DFT results

1. Mg$_{5}$ZnO$_{6}$ (space group P$\bar{4}$m2): SCAN computed bandgap energy 2.74 eV
2. BiInSb$_{2}$Se$_{6}$ (space group R3m): rVV10 mean atomic volume 28.2 A^3/atom
3. Hf$_{2}$CSn (space group R$\bar{3}$m): vdW-DF2 E$_{form}$ -0.59 eV atom⁻¹
4. HfN (space group P-62m): SevenNet-0 (machine-learned potential) mean atomic volume 12.8 A^3/atom [experiment: HfN (Fm-3m): volume = 11.53 Å³/atom (diffraction)]